Y2IrB10 [Pbam] by DFT (r2SCAN) → average volume per atom 10.3 Å³/atom
tetragonal NaLi2AsS4 [I-42m] by DFT (r2SCAN) → average volume per atom 21.0 Å³/atom
orthorhombic La2PdZn5 [Cmcm] by DFT (r2SCAN) → average volume per atom 20.4 Å³/atom
cubic Bi5S8 [F-43m] by r2SCAN+rVV10 → average volume per atom 29.7 Å³/atom
Al2SeS2 [C2/m] by r2SCAN+rVV10 → average volume per atom 21.2 Å³/atom
monoclinic C12H17NS [P21] by r2SCAN+rVV10 → average volume per atom 8.7 Å³/atom
triclinic AgRe2O8 [P-1] by r2SCAN+rVV10 → average volume per atom 16.4 Å³/atom
monoclinic CsIrP4O12 [P21] by DFT (r2SCAN) → average volume per atom 14.4 Å³/atom
orthorhombic MgIn2 [Immm] by DFT (r2SCAN) → average volume per atom 24.0 Å³/atom
La3Co2ScO9 [P-3m1] by r2SCAN+U → average volume per atom 11.6 Å³/atom
monoclinic Zr3Au4Ga2 [C2/m] by DFT (r2SCAN) → average volume per atom 18.2 Å³/atom
LaAgBr4 [C2/m] by r2SCAN+rVV10 → average volume per atom 32.1 Å³/atom
monoclinic Rb2BrF6 [C2/m] by DFT (r2SCAN) → average volume per atom 17.2 Å³/atom
tetragonal La2ScTe2S2 [I4/mmm] by r2SCAN+rVV10 → average volume per atom 27.1 Å³/atom
monoclinic Ni6Al3Si [P21/m] by DFT (r2SCAN) → average volume per atom 11.2 Å³/atom
hexagonal Ba2Ca3Al5Sn [P-6m2] by DFT (r2SCAN) → average volume per atom 28.1 Å³/atom
tetragonal Na2BaPbO4 [I-42m] by DFT (r2SCAN) → average volume per atom 16.6 Å³/atom
scheelite-type NaLaW2O8 [I-4] by DFT (r2SCAN) → average volume per atom 13.9 Å³/atom
orthorhombic PtCu2Al6 [Immm] by DFT (r2SCAN) → average volume per atom 16.2 Å³/atom
orthorhombic ScTe2 [Cmcm] by r2SCAN+rVV10 → average volume per atom 29.7 Å³/atom
tetragonal TiNbCuAu [P4mm] by DFT (r2SCAN) → average volume per atom 15.9 Å³/atom
orthorhombic CaPdAl [Imma] by DFT (r2SCAN) → average volume per atom 19.3 Å³/atom
hexagonal MgMnB4 [P6/mmm] by DFT (r2SCAN) → average volume per atom 8.8 Å³/atom
tetragonal Mg4IrIn3 [P4/mmm] by DFT (r2SCAN) → average volume per atom 20.6 Å³/atom
monoclinic MnPd8Ge2 [C2/m] by DFT (r2SCAN) → average volume per atom 15.1 Å³/atom
cubic TaNbMn2 [Fm-3m] by DFT (r2SCAN) → average volume per atom 14.2 Å³/atom
HfTi3C2As2 [P3m1] by DFT (r2SCAN) → average volume per atom 13.9 Å³/atom
MoFePt4 [C2/m] by DFT (r2SCAN) → average volume per atom 14.8 Å³/atom
orthorhombic La4CuGe8 [Pmm2] by DFT (r2SCAN) → average volume per atom 23.5 Å³/atom
orthorhombic CaAl4O7 [Pmn21] by DFT (r2SCAN) → average volume per atom 13.3 Å³/atom [experiment: CaAl4O7 (C2/c): volume 12.32 Å³/atom (diffraction)]
tetragonal CrPt9Sn2 [P4/mmm] by DFT (r2SCAN) → average volume per atom 15.8 Å³/atom
Pr2H2Br3Cl [P3m1] by r2SCAN+rVV10 → average volume per atom 23.9 Å³/atom